| Formula | Space group | lab value | Method | Volume [Å³/atom] |
|---|---|---|---|---|
| La2Zr2O5Se2 | I4/mmm | - | r²SCAN | 18.8 |
| gadolinium molybdate (Gd2Mo3O12) | C2/c | volume 13.74 Å³/atom (300 K, diffraction) | r²SCAN | 13.8 |
| ordered Ga0.875Al0.125P | F-43m | - | HSE06 | 20.4 |
| La4Ir3Ge | Pmm2 | - | r²SCAN | 24.7 |
| Ti2V2C3 | R-3m | - | r²SCAN | 10.5 |
| BaTi2As2O | P4/mmm | - | r²SCAN | 20.1 |
| TiMoN2 | P-6m2 | - | r²SCAN | 9.7 |
| tin monoxide (SnO) | Cmcm | SnO (P4/nmm): volume 17.48 Å³/atom (diffraction) | r2SCAN+rVV10 | 18.0 |